DFT results

formula & space group & system & method & result & expt. \\
\hline
face-centered cubic Au & - & - & PBE & mass density 18.01 g/cm³; lattice constant a 4.172 Å & density = 19.3 g/cm³ (native gold), a = 4.07 Å (face-centered cubic, 293 K, printed as angstrom, possibly old kX scale) \\
As1 F1 K4 & R$\bar{3}$m & - & PBEsol & mass density 2.322 g/cm³; average nearest-neighbor distance ⟨d$_{NN}$⟩ 2.878 Å; lattice constant a 5.735 Å; length of lattice vector c 18.86 Å; mean distance between the K site and its first-shell neighbors 3.266 Å & - \\
Mo1 S1 Se1 & P$\bar{6}$m2 & - & PBE+D3(BJ) & mass density 6.214 g/cm³; average nearest-neighbor distance ⟨d$_{NN}$⟩ 2.454 Å; lattice constant a 3.210 Å; length of lattice vector c 24.79 Å; average distance from the Mo site to its 6 nearest neighbors 2.463 Å & - \\
Re2 S3 Se1 & P3m1 & - & PBE+D3(BJ) & mass density 8.767 g/cm³; average nearest-neighbor distance ⟨d$_{NN}$⟩ 2.413 Å; lattice constant a 3.138 Å; length of lattice vector c 12.16 Å; average distance from the Re site to its 6 nearest neighbors 2.433 Å & - \\
Bi1 Li2 Nb1 O6 & R$\bar{3}$ & +4.5% biaxial strain in the (0001) plane & PBE & mass density 5.689 g/cm³; average nearest-neighbor distance ⟨d$_{NN}$⟩ 2.033 Å; minimum distance from O to its nearest neighbors 2.007 Å; largest O–ligand distance in the first coordination shell 2.163 Å; strain perpendicular to the (0001) plane -5.091 % & - \\
RhAl2 & P4/mmm & - & PBEsol & mass density 5.242 g/cm³; average nearest-neighbor distance ⟨d$_{NN}$⟩ 2.530 Å; lattice constant a 4.229 Å; length of lattice vector c 2.779 Å; average distance from the Rh site to its 10 nearest neighbors 2.580 Å & - \\
B4NP3 & Pmm2 & - & PBE & mass density 3.041 g/cm³; average nearest-neighbor distance ⟨d$_{NN}$⟩ 1.784 Å; lattice constant a 3.075 Å; lattice parameter b 6.169 Å; length of lattice vector c 4.322 Å; average distance from the P site to its 4 nearest neighbors 1.951 Å & - \\
Cd1 Hg1 Se1 Te1 & R3m & - & PBE & mass density 6.486 g/cm³; average nearest-neighbor distance ⟨d$_{NN}$⟩ 2.748 Å; lattice constant a 4.550 Å; length of lattice vector c 22.26 Å; average distance from the Cd site to its 4 nearest neighbors 2.773 Å & - \\
Co1 Ni1 Si1 & P3m1 & - & PBE & mass density 7.464 g/cm³; average nearest-neighbor distance ⟨d$_{NN}$⟩ 2.328 Å; lattice constant a 3.891 Å; length of lattice vector c 4.945 Å; average distance from the Co site to its 10 nearest neighbors 2.484 Å & - \\
Ga1 Na1 O2 & Pna2$_{1}$ & - & PBE & mass density 3.767 g/cm³; average nearest-neighbor distance ⟨d$_{NN}$⟩ 1.981 Å; lattice constant a 5.623 Å; lattice parameter b 7.245 Å; length of lattice vector c 5.397 Å; average distance from the Na site to its 4 nearest neighbors 2.339 Å & density = 3.91 g/cm³ (β-NaFeO2 type), a = 5.498, b = 7.206, c = 5.298 Å (diffraction, on the paper's own axes) \\
N3 Ta2 Zr1 & I4/mmm & - & PBE & mass density 12.26 g/cm³; average nearest-neighbor distance ⟨d$_{NN}$⟩ 2.204 Å; lattice constant a 3.163 Å; length of lattice vector c 13.40 Å; average distance from the Ta site to its 6 nearest neighbors 2.231 Å & - \\
Mo1 Re1 S2 Se2 & Pm & - & PBE+D3(BJ) & mass density 7.669 g/cm³; average nearest-neighbor distance ⟨d$_{NN}$⟩ 2.425 Å; lattice constant a 5.576 Å; lattice parameter b 3.165 Å; length of lattice vector c 12.37 Å; β (conventional cell) 90.21 deg & - \\